DFT results

| Compound | Symmetry | Case | Functional | Remark | Result | observed |
|---|---|---|---|---|---|---|
| demicheleite-(Cl) (BiSCl) | - | - | r2SCAN+rVV10 | - | static dielectric constant 37.4 | - |
| hexagonal KPd3As4 | P6/mmm | - | PBE | - | net magnetic moment 0.00 μB per atom | - |
| β-InCl | Cmcm | gap: HSE06, wavelength: 589, thickness: 500 | an independent-particle absorption spectrum (r2SCAN+rVV10, shifted to HSE06's gap) | - | calculated height of the onset of absorption above the band gap 0.09 eV; spread of the onset of absorption between polarisations 0.65 eV; absorption coefficient at 589 nm 0.00 per μm; limiting solar efficiency of a film 500 nm thick 12.8 %; refractive index at 589 nm 2.47; birefringence at 589 nm 0.218 | - |
| rhombohedral Na3MoO3F3 | R3 | - | r2SCAN+rVV10 | - | volume 12.9 Å³ per atom | volume = 13.31 Å³/atom (diffraction) |
| hexagonal ReO3 | P6_322 | - | phonons alone in PBEsol, at 300 K | - | mean free path of electrons at 300 K 16.7 nm | - |
| tetragonal LaCuSi3 | I4mm | - | PBEsol | - | logarithmic mean energy of the phonons that couple 18.0 meV; London penetration depth without defects 45 nm; coherence length without defects 245 nm; spread of the superconducting gap over the Fermi surface 37 %; product of λ and the phonons' mean square energy 334 meV² | - |
| monoclinic Hf2AsTe4Br | Pm | - | rev-vdW-DF2 | - | net magnetic moment 0.00 μB per atom | - |
| Tl5Se2Br | I4/mcm | - | r2SCAN+rVV10 | - | mean electron effective mass 0.24 electron masses | - |
| orthorhombic Ti3Fe3CoAl | Pmm2 | - | r²SCAN | the magnetic order is undecided | net magnetic moment 0.01 μB per atom | - |
| trigonal Hg3ZrTe2Br6 | P-3m1 | - | r2SCAN+rVV10 | - | formation energy -0.91 eV per atom | - |
| ScAsTe | P4/nmm | - | phonons alone in PBEsol, at 300 K | - | mean free path of electrons at 300 K 6.3 nm | - |
| monoclinic KAsS2 | C2/c | - | r²SCAN | - | formation energy -0.75 eV per atom | - |
| monoclinic GeCl2 | C2/c | - | HSE06 | - | calculated band gap 2.91 eV | - |
| orthorhombic Fe3Ni2B4 | Immm | - | a learned potential, at 300 K with vibrations, on a structure that the potential relaxed and DFT didn't | - | volume at 300 K with vibrations by a learned potential 8.77 Å³ per atom | - |
| orthorhombic La3LuSe6 | Pnnm | - | r2SCAN+rVV10 | without LO-TO splitting | highest zone-center phonon frequency 229 cm⁻¹ | - |
| tetragonal LiZnP | P4/nmm | - | r²SCAN | - | hole mass in the heaviest direction 0.79 mₑ; holes' distance to the next band at their edge 0.00 eV; electrons' least distance to the next band, among the states near their edge 0.00 eV; holes' least distance to the next band, among the states near their edge 0.00 eV; distance from the electrons' edge to the other spin's 0.00 eV; distance from the holes' edge to the other spin's 0.00 eV | - |